Relaxed structures from a DFT study of K on La's site in La2O3 (P-3m1)

They can include metastable forms and reference structures, such as a clean host or a free molecule. Learned potentials proposed many of the starting structures, and made any amorphous part.

A periodic cell (KLa23O36, charge +2), relaxed in DD-RSH-CAM:
60
Lattice="7.8705 0 -6.1266 -3.9353 6.8161 -6.1266 3.9353 6.8161 6.1266" pbc="T T T"
O 1.864 5.817 -8.43
O 5.918 5.576 -8.205
O 3.868 9.076 -8.071
La 3.838 4.628 -7.679
La 5.837 7.874 -7.655
La 1.981 7.953 -7.346
O 5.628 3.374 -6.165
O -3.567 6.766 -6.181
O 1.985 3.486 -6.069
O 3.814 6.713 -6.132
O -0.011 6.795 -6.149
O 7.847 6.859 -6.093
O 1.807 10.162 -6.071
O 5.799 10.287 -5.933
O 7.218 0.402 -5.688
La 3.832 2.406 -4.764
K 8.005 2.478 -4.558
La 5.891 5.69 -4.56
La -0.094 9.076 -4.565
La 3.827 9.075 -4.566
La 7.743 9.109 -4.644
La 5.669 12.271 -4.611
La -1.846 5.582 -4.464
La 1.976 5.659 -4.498
O 7.834 11.454 -4.056
O 5.793 7.943 -3.958
O 3.934 4.595 -3.87
O 7.893 4.792 -3.864
O -1.896 7.781 -3.857
O 1.898 7.931 -3.918
O 3.749 11.335 -3.917
O 0.045 4.477 -3.805
O 4.178 2.166 -2.42
O 3.87 9.116 -2.156
O 7.704 9.152 -2.237
O 1.874 12.562 -2.154
O -0.004 2.19 -2.061
O 1.954 5.669 -2.066
O -0.074 9.098 -2.075
O 5.929 5.738 -2.029
O 9.9 5.77 -2.012
La 2.16 1.25 -1.636
La 7.874 4.534 -1.556
La 9.66 8.124 -1.565
La -0.004 11.292 -1.557
La 3.968 4.481 -1.487
La 1.912 7.926 -1.475
La 5.766 7.997 -1.538
La 3.835 11.418 -1.472
La 0.043 4.483 -1.406
O 2.262 3.287 -0.206
O 2.041 10.303 -0.01
O 3.903 6.897 0.098
O 8.137 7.002 0.235
La 5.765 5.721 1.541
La 3.891 9.072 1.545
La 1.948 5.804 1.599
O 5.882 8.003 2.128
O 3.865 4.552 2.225
O 1.872 8.047 2.177

A periodic cell (KLa23O36, charge +2), relaxed in DD-RSH-CAM with forces of up to 0.60 eV/Å left:
60
Lattice="7.8705 0 -6.1266 -3.9353 6.8161 -6.1266 3.9353 6.8161 6.1266" pbc="T T T"
O 1.83 5.835 -8.438
O 5.886 5.481 -8.111
O 3.868 9.037 -8.085
La 3.73 4.665 -7.704
La 5.853 7.84 -7.624
La 1.954 7.971 -7.34
O -3.543 6.727 -6.202
O -0.031 6.816 -6.152
O 1.99 3.475 -6.066
O 5.83 3.484 -6.124
O 3.787 6.728 -6.118
O 7.857 6.846 -6.105
O 5.807 10.302 -5.963
O 7.194 0.391 -5.706
La 3.735 2.348 -4.724
K 8.072 2.408 -4.563
La 3.84 9.104 -4.56
La 7.765 9.139 -4.614
La 5.674 12.292 -4.649
La 1.991 5.675 -4.514
La 5.918 5.761 -4.538
La -0.099 9.053 -4.534
La -1.888 5.573 -4.432
O 7.798 11.427 -3.983
O 3.973 4.572 -3.923
O 7.865 4.747 -3.897
O 1.906 7.956 -3.93
O 5.817 7.993 -3.933
O 3.736 11.337 -3.929
O 0.062 4.507 -3.829
O -1.846 7.746 -3.79
O 4.143 2.168 -2.418
O 7.763 9.173 -2.158
O 1.868 12.554 -2.181
O -0.03 2.218 -2.095
O 2.011 5.698 -2.104
O 9.855 5.729 -2.062
O -0.062 9.094 -2.062
O 3.878 9.135 -2.137
O 5.936 5.764 -2.046
La 2.102 1.238 -1.601
La 7.851 4.477 -1.587
La 9.697 8.015 -1.605
La -0.017 11.297 -1.551
La 0.13 4.496 -1.451
La 3.987 4.474 -1.513
La 1.923 7.949 -1.471
La 5.786 8.023 -1.518
La 3.802 11.441 -1.489
O 2.231 3.336 -0.215
O 5.764 3.374 0.014
O 2 10.304 0.03
O 3.906 6.9 0.099
O 8.142 7.065 0.247
La 5.751 5.707 1.538
La 1.933 5.757 1.555
La 3.861 9.087 1.556
O 5.859 8.013 2.14
O 3.859 4.534 2.215
O 1.864 8.004 2.164

A periodic cell (KLa23O36, charge +2, net moment 2 μB), relaxed in HSE06 with forces of up to 0.32 eV/Å left:
60
Lattice="7.8705 0 -6.1266 -3.9353 6.8161 -6.1266 3.9353 6.8161 6.1266" pbc="T T T"
O 1.824 5.849 -8.435
O 5.891 5.452 -8.066
O 3.868 9.044 -8.078
La 3.72 4.644 -7.688
La 5.845 7.85 -7.595
La 1.959 7.978 -7.331
O 5.808 3.554 -6.199
O -3.538 6.732 -6.199
O 1.981 3.481 -6.074
O 3.796 6.738 -6.115
O -0.045 6.816 -6.14
O 7.864 6.851 -6.097
O 5.811 10.296 -5.974
O 7.175 0.407 -5.705
La 3.757 2.352 -4.733
La 5.92 5.748 -4.56
La 3.833 9.102 -4.561
La 7.763 9.138 -4.628
La 5.678 12.3 -4.646
K 8.045 2.408 -4.549
La 1.992 5.675 -4.512
La -0.115 9.047 -4.531
La -1.892 5.56 -4.435
O 7.793 11.43 -3.973
O 3.97 4.563 -3.928
O 7.876 4.752 -3.893
O 1.895 7.955 -3.929
O 5.811 7.988 -3.945
O 3.744 11.336 -3.927
O 0.066 4.505 -3.821
O -1.862 7.728 -3.768
O 4.158 2.163 -2.428
O 7.748 9.161 -2.173
O 1.872 12.556 -2.189
O -0.014 2.207 -2.108
O 2.018 5.697 -2.099
O 9.868 5.744 -2.062
O 5.935 5.755 -2.05
O -0.071 9.092 -2.057
O 3.875 9.133 -2.129
La 2.111 1.226 -1.601
La 7.863 4.492 -1.575
La 9.697 8.035 -1.609
La 3.994 4.475 -1.512
La 1.917 7.946 -1.464
La 5.789 8.009 -1.52
La -0.016 11.302 -1.545
La 3.807 11.44 -1.484
La 0.146 4.476 -1.429
O 2.221 3.331 -0.211
O 5.767 3.386 0.019
O 1.992 10.313 0.029
O 3.91 6.888 0.098
O 8.123 7.051 0.233
La 5.757 5.696 1.524
La 3.877 9.089 1.539
La 1.943 5.762 1.556
O 5.878 8.015 2.124
O 3.858 4.526 2.214
O 1.873 8.019 2.158

A periodic cell (KLa23O36), relaxed in HSE06 with forces of up to 0.25 eV/Å left:
60
Lattice="7.8705 0 -6.1266 -3.9353 6.8161 -6.1266 3.9353 6.8161 6.1266" pbc="T T T"
O 2.005 5.666 -8.198
O 5.935 5.668 -8.185
O 3.945 9.158 -8.074
La 3.929 4.524 -7.651
La 5.904 7.996 -7.705
La 1.96 7.977 -7.646
O 5.672 3.278 -6.237
O 0.042 6.799 -6.133
O 5.937 10.346 -6.094
O 3.967 6.835 -5.973
O 6.776 3.969 -5.578
La 5.749 5.883 -4.667
K 7.909 2.047 -4.627
La -1.894 5.661 -4.553
La 1.976 5.755 -4.608
La 3.951 9.14 -4.573
La 7.955 9.087 -4.601
La -0.008 9.15 -4.593
La 3.926 2.255 -4.512
La 5.951 12.514 -4.534
O 3.919 4.568 -3.965
O 1.978 8.032 -3.967
O 0.054 4.551 -3.945
O -1.77 7.841 -3.91
O 5.933 8.076 -3.938
O 3.96 11.379 -3.905
O 7.932 11.363 -3.899
O 5.73 1.047 -3.829
O 9.622 5.566 -2.386
O 6.055 5.677 -2.309
O 2.02 5.778 -2.187
O 7.933 9.066 -2.157
O 0.041 2.276 -2.083
O 3.914 2.31 -2.085
O 0.015 9.104 -2.116
O 3.963 9.082 -2.149
O 1.987 12.509 -2.084
La 0.115 4.567 -1.492
La 3.998 4.579 -1.529
La 9.878 7.841 -1.546
La 1.984 8.029 -1.522
La 5.976 7.972 -1.506
La -0.069 11.387 -1.486
La 3.949 11.367 -1.453
La 1.989 1.128 -1.441
La 7.854 4.542 -1.239
O 11.609 6.599 -0.161
O 2.194 3.679 0.001
O 7.852 6.79 -0.002
O 5.907 10.125 -0.012
O 5.888 3.568 0.051
O 3.988 6.777 0.078
O 2.02 10.189 0.053
O 0.11 6.811 0.166
La 2.121 5.753 1.392
La 5.918 5.697 1.614
La 3.999 9.107 1.554
O 2.067 7.97 2.197
O 3.972 4.591 2.255
O 5.917 7.953 2.279

A periodic cell (KLa23O36, charge +2, net moment 2 μB), relaxed in DD-RSH-CAM with forces of up to 0.29 eV/Å left:
60
Lattice="7.8705 0 -6.1266 -3.9353 6.8161 -6.1266 3.9353 6.8161 6.1266" pbc="T T T"
O 1.833 5.831 -8.432
O 5.882 5.491 -8.123
O 3.875 9.033 -8.083
La 3.734 4.66 -7.705
La 5.859 7.844 -7.625
La 1.958 7.972 -7.341
O -3.569 6.719 -6.199
O -0.031 6.826 -6.156
O 1.991 3.462 -6.057
O 5.813 3.481 -6.137
O 3.792 6.728 -6.121
O 5.813 10.305 -5.956
O 7.183 0.411 -5.684
La 3.734 2.344 -4.723
K 8.087 2.418 -4.563
La 3.843 9.105 -4.559
La 7.774 9.15 -4.616
La 5.674 12.29 -4.648
La 1.995 5.679 -4.515
La 5.919 5.758 -4.539
La -0.096 9.053 -4.538
La -1.889 5.572 -4.439
O 7.799 11.427 -3.979
O 3.974 4.567 -3.925
O 7.865 4.749 -3.891
O 1.906 7.96 -3.934
O 5.825 7.993 -3.941
O 3.736 11.34 -3.926
O 0.062 4.513 -3.832
O -1.843 7.747 -3.795
O 4.136 2.166 -2.411
O 7.765 9.169 -2.158
O 1.866 12.551 -2.178
O -0.04 2.222 -2.093
O 2.015 5.699 -2.112
O 9.856 5.728 -2.057
O 5.938 5.763 -2.055
O -0.06 9.093 -2.068
O 3.883 9.138 -2.138
La 2.095 1.232 -1.594
La 7.849 4.474 -1.581
La 9.692 8.01 -1.598
La -0.02 11.296 -1.551
La 3.992 4.473 -1.516
La 1.925 7.949 -1.469
La 5.787 8.016 -1.521
La 3.803 11.445 -1.491
La 0.13 4.512 -1.45
O 2.222 3.347 -0.217
O 5.772 3.376 0.004
O 0.005 6.826 0.009
O 1.996 10.293 0.032
O 3.91 6.911 0.1
O 8.118 7.049 0.254
La 5.75 5.707 1.536
La 1.934 5.758 1.554
La 3.862 9.088 1.554
O 5.856 8.009 2.149
O 3.858 4.531 2.214
O 1.864 8.003 2.173

A periodic cell (KLa23O36, charge +1, atomic moments summing to 0.9 μB), relaxed in r2SCAN with forces of up to 0.61 eV/Å left:
60
Lattice="7.8705 0 -6.1266 -3.9353 6.8161 -6.1266 3.9353 6.8161 6.1266" pbc="T T T"
O 5.911 5.712 -8.334
O 1.986 5.687 -8.219
La 5.851 7.964 -7.778
La 3.97 4.523 -7.625
La 1.87 7.965 -7.617
O 0.068 6.897 -6.216
O 4.019 7 -6.209
O 5.784 10.143 -6.239
O 2.035 10.192 -6.197
O 7.73 13.335 -6.231
O 5.756 3.643 -6.142
O 7.878 6.515 -5.907
K 7.851 2.106 -5.142
La 3.983 2.318 -4.6
La -1.996 5.664 -4.635
La 1.929 5.706 -4.612
La 5.855 5.716 -4.639
La 7.897 9.045 -4.614
La -0.032 9.091 -4.615
La 3.955 9.088 -4.609
La 5.969 12.577 -4.509
O -0.003 4.55 -3.993
O 3.905 4.629 -3.97
O -1.896 7.893 -3.996
O 1.969 7.978 -3.968
O 3.943 11.403 -4.008
O 5.915 7.965 -3.947
O 7.875 11.306 -3.947
O 5.829 1.12 -3.828
O 7.877 3.87 -3.393
O 7.865 2.757 -2.647
O 9.704 5.633 -2.257
O 3.91 2.319 -2.165
O 1.944 5.731 -2.198
O 5.998 5.699 -2.195
O 3.948 9.093 -2.164
O 7.902 9.068 -2.192
O 0.003 2.268 -2.101
O -0.017 8.985 -2.088
O 1.973 12.51 -2.118
La 9.843 7.892 -1.553
La 1.997 1.156 -1.498
La -0.003 4.564 -1.507
La 3.943 4.589 -1.52
La 2.008 7.977 -1.53
La 5.936 7.99 -1.513
La -0.061 11.338 -1.47
La 3.947 11.359 -1.508
La 7.846 4.741 -1.083
O 2.15 3.621 -0.045
O 7.899 6.902 -0.008
O 1.978 10.182 -0.005
O 5.894 10.182 -0.019
O 3.918 6.754 0.08
La 2.048 5.655 1.463
La 3.952 9.101 1.521
La 5.866 5.721 1.628
O 2.003 7.933 2.153
O 5.916 7.97 2.211
O 3.967 4.525 2.25

A periodic cell (KLa23O36, charge -1, net moment 1 μB), relaxed in DD-RSH-CAM:
60
Lattice="7.8705 0 -6.1266 -3.9353 6.8161 -6.1266 3.9353 6.8161 6.1266" pbc="T T T"
O 1.937 5.603 -8.316
O 5.96 5.654 -8.259
O 3.943 9.11 -7.856
La 1.987 7.878 -7.71
La 5.931 7.931 -7.699
La 3.959 4.533 -7.643
O 5.65 3.417 -6.24
O 0.002 6.748 -6.164
O 3.874 6.642 -6.111
O 6.082 10.277 -6.068
K 7.878 2.342 -4.666
La 3.897 9.082 -4.717
La 3.984 2.229 -4.608
La 1.994 5.665 -4.633
La 5.867 5.658 -4.607
La -0.019 9.117 -4.643
La 7.845 9.098 -4.643
La 5.87 12.423 -4.575
La -1.863 5.649 -4.54
O 5.854 7.947 -4.058
O 1.959 7.96 -4.041
O 3.897 11.339 -3.997
O 7.926 11.394 -3.964
O 5.825 1.003 -3.938
O 0.037 4.501 -3.896
O 3.921 4.497 -3.943
O 7.877 4.745 -3.887
O -1.853 7.855 -3.932
O 3.909 9.079 -2.272
O 3.983 2.248 -2.162
O 1.971 5.714 -2.216
O 5.865 5.719 -2.192
O 0.019 9.095 -2.201
O 7.8 9.079 -2.245
O 0.014 2.25 -2.085
O 9.89 5.74 -2.066
O 1.931 12.513 -2.14
La 1.979 7.947 -1.554
La 5.852 7.971 -1.559
La 2.043 1.168 -1.531
La 0.074 4.535 -1.475
La 3.926 4.531 -1.511
La 7.847 4.622 -1.548
La 9.756 8.047 -1.521
La -0.004 11.28 -1.529
La 3.905 11.322 -1.524
O 2.146 3.546 -0.128
O 7.8 6.845 -0.044
O 0.074 6.852 -0.046
O 3.94 6.898 0.02
O 2.023 10.181 -0.036
O 5.792 10.173 -0.023
O 0.032 13.553 -0.038
O 5.776 3.562 0.083
La 5.864 5.673 1.519
La 3.958 9.064 1.539
La 1.953 5.719 1.565
O 3.895 4.555 2.223
O 1.964 7.988 2.213
O 5.92 7.96 2.219

A periodic cell (KLa23O36, charge +1, atomic moments summing to 0.9 μB), relaxed in r2SCAN:
60
Lattice="7.8705 0 -6.1266 -3.9353 6.8161 -6.1266 3.9353 6.8161 6.1266" pbc="T T T"
O 3.505 8.82 -8.795
O 5.875 5.629 -8.295
O 1.903 5.743 -8.317
La 3.899 4.522 -7.645
La 5.938 7.866 -7.617
La 1.812 7.833 -7.217
O 5.628 3.458 -6.168
O 7.77 6.837 -6.216
O 3.929 6.889 -6.194
O 2.098 10.159 -6.244
O 5.691 10.179 -6.229
O -0.089 6.801 -6.134
O 7.751 13.391 -6.141
O 2.031 3.425 -6.048
K 8.021 2.339 -5.137
La 3.918 2.358 -4.661
La -2.031 5.696 -4.599
La 5.92 5.654 -4.605
La 7.866 9.038 -4.611
La 3.934 9.104 -4.607
La 5.896 12.454 -4.621
La 1.949 5.629 -4.502
La -0.1 9.109 -4.51
O 7.891 4.632 -3.995
O 1.927 7.941 -4.015
O 5.882 7.937 -3.96
O 7.809 11.293 -3.975
O 3.922 11.369 -3.951
O -0.025 4.544 -3.914
O 3.938 4.588 -3.878
O -1.916 7.897 -3.832
O 6.442 1.466 -3.418
O 4.031 2.184 -2.253
O 9.809 5.67 -2.204
O 7.843 9.039 -2.2
O 3.927 9.099 -2.158
O 1.975 12.54 -2.199
O 0.003 2.276 -2.098
O 1.948 5.688 -2.123
O 6.004 5.717 -2.083
O -0.01 9.103 -2.098
La 7.89 4.484 -1.652
La 2.015 1.171 -1.549
La 3.981 4.51 -1.471
La -0.028 4.56 -1.499
La 9.824 7.939 -1.504
La 1.962 7.966 -1.504
La 5.866 7.977 -1.521
La 0.006 11.406 -1.495
La 3.883 11.373 -1.508
O 2.292 3.442 -0.104
O 3.968 6.847 0
O 2.003 10.239 -0.015
O 8.134 6.973 0.224
La 2.002 5.663 1.491
La 5.926 5.726 1.51
La 3.917 9.095 1.52
O 1.963 7.943 2.137
O 3.985 4.575 2.181
O 5.901 7.99 2.156
